Simulation summary

## BaSrZr2O6 (space group P4/mmm, tetragonal)
PET-OMAD-S (machine-learned potential) results
V/N: 14.3 A^3/atom

## ordered Zr0.75Ti0.25O2 (space group I-42m, tetragonal), +2% biaxial strain in the (001) plane, other dimensions held
PET-OMat-S (machine-learned potential) results
energy relative to the unstrained structure: 14.13 meV per atom
mean in-plane stress (negative in compression): 9.585 GPa

## HfZrTa2O8 (space group Pm, monoclinic)
MACE-MPA-0 (machine-learned potential) results
remark: without LO-TO splitting
ω_max(Γ): 583 cm-1

## BiCoO3 (space group R3c), -1% biaxial strain in the (0001) plane
MACE-MPA-0 (machine-learned potential) results
energy relative to the unstrained structure: 1.433 meV per atom
mean in-plane stress (negative in compression): -1.685 GPa

## PtNi (space group R-3m, rhombohedral)
rVV10 results
DOS near E_F (about ±0.2 eV): 1.370 states/eV per atom
average v_F: 3.462 10⁵ m/s
spin polarisation in the vicinity of the Fermi level: -61.35 %
highest spin moment of any atom: 0.778 μ_B
measured: Ni0.5Pt0.5 (alloy, Fm-3m): ordered moment 0.28 μB (for Ni, magnetic diffuse neutron scattering)

## InGaAlSb3 (space group Cm, monoclinic)
r2SCAN results
E_form: -0.24 eV atom⁻¹

## ordered Sn0.75Ge0.25O (space group C2/m, monoclinic), +3% uniaxial strain along [001]
rev-vdW-DF2 results
maximum first-shell Ge–neighbour separation r_max: 1.982 Å
average transverse strain: -0.255 %

## anatase hafnium dioxide, -0.5% biaxial strain in the (001) plane
PBEsol results
V/N: 13.7 A^3/atom
measured: unstrained HfO2 (P21/c): volume 11.53 Å³/atom (diffraction)

## In3AlN4 (space group R-3m)
r2SCAN results
calculated band-gap energy: 1.28 eV

## NiFe2 (space group Fm-3m, cubic)
PET-OMat-S (machine-learned potential) results
E_form: 0.48 eV atom⁻¹

## aluminum trichloride (AlCl3) (space group C2/m, monoclinic), -1% uniaxial strain along [010]
PET-OMAD-S+D3(BJ) (machine-learned potential) results
V/N: 21.0 A^3/atom
measured: unstrained AlCl3 (C2/m): volume 22.09 Å³/atom (diffraction)

## WMoSTe3 (space group Imm2, orthorhombic), -3% biaxial strain in the (010) plane, other dimensions held
rev-vdW-DF2 results
average nearest-neighbor distance: 2.613 Å
shortest W–neighbor distance in the first coordination shell: 2.711 Å
maximum first-shell W–neighbour separation r_max: 2.721 Å

## ordered Ge0.75Si0.25 (space group R-3m, rhombohedral), +1.5% biaxial strain in the (0001) plane, other dimensions held
HSEsol results
calculated band-gap energy: 0.65 eV

## Pt4GeSi3 (space group R3m)
PET-OMat-S (machine-learned potential) results
frequency of the lowest Γ-point optical mode (negative values denote imaginary frequencies): -57.21 cm-1

## Ga4PAsSb2 (space group Pm, monoclinic), +2.4% uniaxial strain along [100], other dimensions held
PBE results
energy relative to the unstrained structure: 3.702 meV per atom
applied uniaxial stress (σ > 0 for tension): 2.030 GPa

## HfZrGe2O8 (space group Pmmm, orthorhombic)
r2SCAN results
V/N: 11.2 A^3/atom

## NbWMo2S8 (space group Cm, monoclinic), -1.2% uniaxial strain along [010]
PBE+D3(BJ) results
calculated band-gap energy: 0.00 eV

## Ag3Cu3Sn2 (space group Pm), +1.5% shear strain between [010] and [100]
PBEsol results
average nearest-neighbor distance: 2.732 Å
shortest Ag–neighbor distance in the first coordination shell: 2.693 Å
maximum first-shell Ag–neighbour separation r_max: 3.128 Å

## HfWO4 (space group P4/mmm)
SevenNet-l3i5 (machine-learned potential) results
Hill shear modulus: 90.70 GPa
Hill Young's modulus E_H: 246.1 GPa
Poisson's ratio (Voigt–Reuss–Hill average): 0.357
longitudinal sound speed in the polycrystalline material: 6.149 km s⁻¹
isotropic aggregate V_S: 2.902 km s⁻¹
Debye temperature from elastic constants: 437.8 K

## Cu2NCl (space group C2, monoclinic)
PET-OMAD-S (machine-learned potential) results
Hill shear modulus: 10.74 GPa
Hill Young's modulus E_H: 30.99 GPa
Poisson's ratio (Voigt–Reuss–Hill average): 0.443
longitudinal sound speed in the polycrystalline material: 4.485 km s⁻¹
isotropic aggregate V_S: 1.436 km s⁻¹
Debye temperature from elastic constants: 201.6 K

## ReSSe (space group P-6m2)
PBE+D3(BJ) results
DOS near E_F (about ±0.2 eV): 0.874 states/eV per atom
Hill shear modulus: 29.38 GPa
Hill Young's modulus E_H: 70.33 GPa
C11: 82.94 GPa
C12: 1.58 GPa
C13: 26.94 GPa

## W2Ni2CS (space group Pmn2_1, orthorhombic)
PBEsol results
remark: doubtful: it includes the strain energy of another functional's geometry
E_form: 0.15 eV atom⁻¹

## hexagonal lanthanum(III) oxide, -2% uniaxial strain along [0001]
PBE+D3(BJ) results
energy relative to the unstrained structure: 1.864 meV per atom
applied uniaxial stress (σ > 0 for tension): -1.883 GPa

## Ni2Cu3 (space group C2/m), +1.5% biaxial strain in the (100) plane, other dimensions held
LDA (VWN) results
remark: doubtful
DOS near E_F (about ±0.2 eV): 0.745 states/eV per atom